Compound & Symmetry & Case & Theory & Remark & Top optical phonon [cm⁻¹] & experimental value \\
\hline
InSbSeTe2 & - & 2D sheet & PBE+D3(BJ) & without LO-TO splitting & 186 & - \\
trigonal Te & P3121 & +1.5% biaxial strain in the (10-10) plane, other dimensions held & PET-OMAD-S (machine-learned potential) & without LO-TO splitting & 118 & unstrained Te (crystalline tellurium, P3121): highest zone-centre phonon = 142 cm⁻¹ (Raman scattering) \\
Al8P3NAs4 & R3m & - & GGA-PBEsol & without LO-TO splitting & 467 & - \\
Fe4WTeO12 & Cmmm & - & PET-OMat-S (machine-learned potential) & without LO-TO splitting & 814 & - \\
Na4LiH5 & I4/mmm & - & GGA-PBEsol & without LO-TO splitting & 1098 & - \\
hexagonal-diamond germanium & P6_3/mmc & - & GGA-PBE & without LO-TO splitting & 277 & highest zone-centre phonon = 299 cm⁻¹ (4-layer polytype, powder, Raman) \\
Ta2Nb4Se15 & Cm & - & SevenNet-l3i5 (machine-learned potential) & without LO-TO splitting & 306 & - \\
2H-SiC & P63mc & -1% uniaxial strain along [11-20] & GGA-PBEsol & without LO-TO splitting & 829 & unstrained SiC (3C (zinc blende), F-43m): highest zone-centre phonon = 797.5 cm⁻¹ (292 K, FTIR reflectance) \\
InGa3Te4 & P3m1 & - & DFT-LDA & without LO-TO splitting & 285 & - \\
RhCu3 & Cmmm & +0.75% biaxial strain parallel to (001) & GGA-PBEsol & without LO-TO splitting & 272 & - \\
Al4SbAs3 & P-43m & -0.75% biaxial strain parallel to (001) & PET-OMAD-S+D3(BJ) (machine-learned potential) & without LO-TO splitting & 388 & - \\
NiAgIn4 & I422 & - & SevenNet-0 (machine-learned potential) & without LO-TO splitting & 146 & - \\